Computed values

At the PET-OMAD-S (machine-learned potential) level, SrCuSeF (P4/nmm) shows an atomic volume of 17.5 A^3/atom. Experimentally, it has a volume of 18.25 Å³/atom (diffraction).
According to r2SCAN meta-GGA, Sn2Sb2Te5 (Cm) has a calculated energy band gap of 0.00 eV.
According to HSE06 hybrid DFT, Ta2Co (I4/mcm) has a lowest zone-centre optic mode frequency (negative when imaginary) of 66.48 cm^-1.
According to DFT-LDA, CuHg2GaTe4 (I-42m) has a K_0 of 53 GPa.
According to PBE0, Cd3HgSSeTe2 (Cm) has a calculated energy band gap of 1.59 eV.
According to PET-MAD-S 1.6 (machine-learned potential), TaVGe2Si2 (Amm2) has a K_0 of 152 GPa.
According to DFT-LDA, SrAgTeCl (P4/nmm) (remark: doubtful: it includes the strain energy of another functional's geometry) has a formation energy of -1.44 eV/atom.
At the rev-vdW-DF2 level, InGaN2 (R3m) (remark: doubtful: the gap is so narrow that the bands may be crossed or inverted) shows a calculated energy band gap of 0.11 eV. When In0.5Ga0.5N (alloy, wurtzite, P63mc) is measured, the band gap is 1.75 eV (film, 295 K, optical absorption).
At the DFT-LDA level, MgLaNi2P2 (P-3m1) (-0.5% biaxial strain in the (11-20) plane) shows an atomic volume of 15.1 A^3/atom.
According to DFT (PBEsol), Na2MgI4 (I4/mmm) has an atomic volume of 37.4 A^3/atom.
According to TM, HfTaAg (P4/nmm) has a formation energy of -0.05 eV/atom.
According to DFT-LDA, Al2SSe2 (Imm2) has an atomic volume of 22.7 A^3/atom.
At the HSE06 hybrid DFT level, CdCo2P2 (I4/mmm) (+1.5% biaxial strain in the (100) plane, other dimensions held) shows a lowest zone-centre optic mode frequency (negative when imaginary) of 113.3 cm^-1.
At the r2SCAN0+SOC level, CsRbH2Br4 (I422) shows a calculated energy band gap of 6.48 eV.
At the DFT-LDA level, CdZn3Se3Te (R3m) shows a K_0 of 62 GPa.
At the HSE06 hybrid DFT level, Ag2In2Se3Te (C2) shows a calculated minimum direct band gap of 0.914 eV.
At the DFT (PBEsol) level, rutile SnO2 (-1.5% uniaxial strain along [110]) shows an E(ε) − E(0) of 3.123 meV atom⁻¹ and a uniaxial stress (+ tensile, − compressive) of -5.130 GPa.
At the PET-OMat-S+D3(BJ) (machine-learned potential) level, In2S3 (C2/m) (+1% biaxial strain in the (001) plane) shows an atomic volume of 23.1 A^3/atom. Measurements on unstrained In2S3 (R-3c) find a volume of 21.83 Å³/atom (diffraction).
At the PET-MAD-S 1.6 (machine-learned potential) level, SrCaPt2Mg (Imm2) shows a formation energy of -0.88 eV/atom.
At the r2SCAN meta-GGA level, KNa3Cu2As2 (Pm) shows an electron effective mass of 0.25 m_e.
At the r2SCAN meta-GGA level, AgGaTe2 (P1) shows a maximum phonon frequency at Γ (simulation cell) of 241.8 cm^-1.
At the DFT-LDA level, Sc2RuCo (P4/mmm) shows a formation energy of -0.49 eV/atom.
At the DFT (PBEsol) level, Rb2PdSe2 (Immm) shows an atomic volume of 28.6 A^3/atom.
According to MACE-MPA-0 (machine-learned potential), ZrIrCoAl (F-43m) (+2.4% biaxial strain in the (001) plane, other dimensions held) has an E(ε) − E(0) of 19.81 meV atom⁻¹ and a mean biaxial stress (tension positive) of 8.177 GPa.
According to HSE06 hybrid DFT, MoW3S8 (P-6m2) has a calculated energy band gap of 1.84 eV. Measurements on Mo0.25W0.75S2 (alloy, P63/mmc) find an optical gap of 1.9 eV (1 layer, reflectance contrast at room temperature).
At the TASK level, Cd2Hg3SSe4 (R3m) shows a harmonic average of the effective mass of holes over crystal directions of 0.135 m_e.
At the HSE06 hybrid DFT level, NaLuO2 (P63/mmc) (+2% uniaxial strain along [1-100]) shows a calculated energy band gap of 5.15 eV.
At the AM05 level, TiTa2Al4 (I4/mmm) (remark: doubtful: the average over energy may be far from the value at the Fermi level itself, and can even change the other way) shows a density of states N(E) averaged over approximately E_F ± 0.2 eV of 0.394 states/eV per atom.
At the r2SCAN+D3(BJ) level, ZrTeSeCl2 (Cm) shows an average distance between each Se atom and its closest neighbour of 2.516 Å and an average distance between each Te atom and its closest neighbour of 2.516 Å.
According to DFT (PBEsol), MgZrIrCo (F-43m) (+3% biaxial strain in the (110) plane, other dimensions held) (remark: without LO-TO splitting) has a highest-frequency Γ mode without LO–TO splitting of 298 cm^-1.
At the HSEsol level, Ce4Mn4SiGe3 (I4mm) shows a density of states N(E) averaged over approximately E_F ± 0.4 eV of 0.724 states/eV per atom and a mixing enthalpy with respect to P4/nmm CeMnSi and P4/nmm CeMnGe of 1.003 meV atom⁻¹.
According to r2SCAN meta-GGA, InFeNAs (R3m) (remark: doubtful) has a net magnetic moment μ of 0.41 μB per atom.